DFT results

ordered Ba0.5Ca0.5Hf0.5Ti0.5O3 [No. 82], at 10 GPa by HSE06 → theoretical energy band gap 4.59 eV
GeSc4Te7 [No. 164], -0.8% biaxial strain in the (0001) plane by LAK → theoretical energy band gap 0.57 eV
K2AgSbCl6 [Fm-3m], at 2 GPa by WC → theoretical energy band gap 0.94 eV
ordered Cd0.5Zn0.5O [No. 156], -3% uniaxial strain along [0001] by PBEsol → theoretical energy band gap 0.00 eV
MgGeZn2O4 [No. 8], on the lattice of MgCdZn2O4 by LDA → theoretical energy band gap 1.47 eV
ZrO2 [P42/nmc] by PBE0@PBE → theoretical energy band gap 6.78 eV; vs experiment: band gap 5.8 eV (tetragonal)
FeCo2 [No. 160], -3% biaxial strain in the (10-10) plane by vdW-DF2 → theoretical energy band gap 0.00 eV
ordered ZnMnSe0.5Te1.5 [No. 156] by WC → theoretical energy band gap 0.00 eV
Ta2W3C2N3 [No. 156], -0.5% biaxial strain in the (0001) plane by PBE → theoretical energy band gap 0.00 eV
Janus SnSSe, +1.5% biaxial strain in the (0001) plane, other dimensions held by HSE06@PBE → theoretical energy band gap 1.41 eV; vs experiment: SnSSe (alloy, P-3m1): band gap 1.59 eV (nanostructure, diffuse reflectance)
PbAl2B2O7 [R32] by r2SCAN → theoretical energy band gap 4.98 eV
NiAs2 [No. 15] by LDA → theoretical energy band gap 0.29 eV; vs experiment: NiAs2 (β, rammelsbergite, marcasite type, Pnnm): band gap 0.05 eV (ceramic, thermal gap, approximate, from data at 400-500 K, resistivity vs temperature)